Simulation summary

[PET-OMat-S (machine-learned potential)] HgZnSeTe (space group P3m1), -1.5% biaxial strain in the (11-20) plane: strain energy per atom = 3.046 meV per atom, half-trace of the in-plane stress tensor (compression negative) = -1.085 GPa
[PBE] W₂Co₃Ag (space group R3̄m): near-Fermi-level density of states (DOS, window half-width ≈ 0.2 eV) = 1.569 states/eV per atom, spin polarization near the Fermi level = -29.23 %, maximum local spin moment = 1.359 μ_B
[PBEsol] Sr₅Re₅Si₆ (space group Cm): mean atomic volume = 23.7 Å^3/atom
[PBE] Hf₅Al₂C₃ (space group R3̄m), P = 8 GPa: cell parameter a = 3.234 Å, cell parameter along the c axis = 50.19 Å, density = 10.76 g/cm³, nearest-neighbor distance averaged over all atoms = 2.377 Å, minimum first-shell coordination distance d_min of Hf = 2.208 Å, distance from Hf to its farthest first-shell neighbor = 2.318 Å
[PBE] Ti₄Cr₂Ge₅ (space group Ibam): mean atomic volume = 14.9 Å^3/atom
[vdW-DF] CrMnP2S6 (space group C2), +1.5% biaxial strain in the (001) plane: mean atomic volume = 22.0 Å^3/atom
[PBE] ScInO₃ (space group R3c) (remark: doubtful): effective mass of electrons = 0.39 m0
[WC] BaCu₂Se₂ (space group I4/mmm): formation energy from the elements = -0.92 eV atom⁻¹
[PBE] Si₂SSe₃ (space group C2): mean atomic volume = 26.3 Å^3/atom
[GW (G₀W₀@PBE)] MoSSe (space group P6̄m2) (remark: doubtful): calculated electronic band gap = 1.01 eV [expt.: MoSSe (P3m1): optical gap = 1.68 eV (film, 1 layer, photoluminescence)]
[HSE06@PBE] WMoSe₃Te (space group P3m1), -0.8% biaxial strain parallel to (0001): calculated electronic band gap = 1.22 eV
[PBE] VNbO₄ (space group Pmma), uniaxially strained by +3% along [010]: distance from V to its farthest first-shell neighbor = 2.081 Å, mean strain normal to the load axis = -1.047 %